Compound, Symmetry, Functional, Remark, Result, observed
Ti₃ZnO, P4/mbm, r²SCAN, -, total magnetic moment per atom 0.00 μB per atom, -
ScInO₃, P6₃cm, r²SCAN, -, "κL along the highest-κ direction at 300 K (r2SCAN, BTE) 3.65 W/m·K", -
Cu2WO5, C2/m, r2SCAN+U, -, incompressibility 64 GPa, -
CaTiO₃ (calcium titanate), R3̄c, B3LYP, -, high-frequency relative permittivity 5.16; lowest optical phonon frequency at Γ -162 cm⁻¹; max. Gamma-point phonon frequency (incl. LO/TO splitting) 828 cm⁻¹, CaTiO3 (Pnma): electronic permittivity 6 (300 K)
CaCd2As2, P-3m1, r²SCAN, -, crystal density 5.69 g cm⁻³; formation energy with respect to competing phases -86 meV per atom; cohesion energy 2.74 eV per atom, "density 5.74 g/cm³ (CaAl2Si2 type, X-ray density, X-ray diffraction)"
MnGa₂O₄ (manganese gallate), Imma, r2SCAN+U, -, crystal density 5.74 g cm⁻³; formation energy with respect to competing phases 66 meV per atom, -
Ir₅Sn₇, I4mm, r²SCAN, -, "ωp,mid/ωp,max (principal values) 1; solar absorption efficiency of a flat surface 52 %; luminous transmittance in daylight (10 nm film) 25 %; negative of the ratio of the real to the imaginary part of the permittivity at 633 nm 0.00; optical reflectance for 633 nm light 45 %; reflectance difference between polarizations at 633 nm 4 points", -
CaCd₂Te₃, Cc, r2SCAN+rVV10, -, "κL along a at 300 K (BTE, r2SCAN) 0.90 W/m·K; κL along b at 300 K (r2SCAN, phonon BTE) 0.87 W/m·K; phonon thermal conductivity along the c axis at 300 K from r2SCAN Boltzmann transport calculations 0.94 W/m·K; cutoff MFP giving half of the total lattice thermal conductivity at 300 K by the BTE with the r2SCAN meta-GGA 14.6 nm; κL (avg., isotopically pure, 300 K, r2SCAN-BTE) 0.91 W/m·K; four-phonon contribution to the total scattering rate of heat-carrying phonons at 300 K (BTE, r2SCAN) 26.6 %", -
Co₃Ga₂Ge, Cmmm, "r2SCAN, for the best-conducting or the mean polarisation", above a zero of ε1 at 1.38 eV that is too damped to count, energy ħω_pl of the lowest plasma resonance (highest-conductivity or mean polarisation) 21.39 eV, -
gamma-lithium iron(III) oxide, -, r2SCAN+U, -, lowest optical phonon frequency at Γ 146 cm⁻¹, -
CaCuBi, P6₃/mmc, r²SCAN, "only rough, in a semimetal", "ωp,mid/ωp,max (principal values) 1", -
BaAu2P4, Fddd, r²SCAN, -, cell volume per atom 23.3 Å³/atom, "volume 22.54 Å³/atom (293 K, diffraction)"
Sr₅Rh₁₄B₁₀, Fmmm, r²SCAN, -, majority-minus-minority spin polarisation of the current 0.00 %, -
SbSiTe₃, R3̄, rev-vdW-DF2, -, cell volume per atom 32.2 Å³/atom, -
BiNbO4, Pnna, HSE06, -, cell volume per atom 14.0 Å³/atom, volume 13.83 Å³/atom (diffraction)
CuCl2, P-1, r2SCAN+rVV10, -, total magnetic moment per atom 0.00 μB per atom, -